{"formula": "Ag1 Al3", "sg": "R-3m, No. 166", "xc": "EAM (force field)", "volume [Å³ per atom]": 17}
{"formula": "Cu1 Fe1 Li2 O4", "sg": "I-4m2, No. 119", "case": "[001] axis strained uniaxially by -1.5%", "xc": "PBEsol", "volume [Å³ per atom]": 8}
{"formula": "Li2 Pd7 Pt7", "sg": "C2, No. 5", "case": "+0.5% biaxial strain parallel to (001)", "xc": "PBEsol", "volume [Å³ per atom]": 14}
{"formula": "ordered Cd0.25Hg0.25Zn0.5S", "sg": "P3m1, No. 156", "case": "external pressure of 2 GPa", "xc": "Stillinger-Weber (force field)", "volume [Å³ per atom]": 22}
{"formula": "C4 Mo1 Zr3", "sg": "C2/m, No. 12", "case": "[001] axis strained uniaxially by +4.5%", "xc": "PBE", "volume [Å³ per atom]": 13}
{"formula": "chalcopyrite magnesium silicon phosphide", "case": "[001] axis strained uniaxially by -1.6%", "observed": "unstrained MgSiP2 (I-42d): volume 20.65 Å³/atom (diffraction)", "xc": "MACE-MPA-0 (machine-learned potential)", "volume [Å³ per atom]": 21}
{"formula": "Ge1 Sc2 Se2 Te2", "sg": "I-4m2, No. 119", "xc": "r²SCAN", "volume [Å³ per atom]": 27}
{"formula": "Al1 Sn1", "sg": "P63/mmc, No. 194", "xc": "r2SCAN+SOC", "volume [Å³ per atom]": 29}
{"formula": "Ca1 In4 La3", "sg": "I4mm, No. 107", "xc": "PBEsol", "volume [Å³ per atom]": 29}
{"formula": "C2 Ta1 V1", "sg": "R-3m, No. 166", "xc": "PBE", "volume [Å³ per atom]": 10}
{"formula": "Tl2Ge2Cl3Br3", "sg": "P-4m2", "xc": "PBEsol", "volume [Å³ per atom]": 29}
{"formula": "iron selenide", "sg": "Cmme, No. 67", "case": "+1% biaxial strain parallel to (001)", "observed": "unstrained FeSe (P4/nmm): volume 19.65 Å³/atom (293 K, diffraction)", "xc": "rev-vdW-DF2", "volume [Å³ per atom]": 19}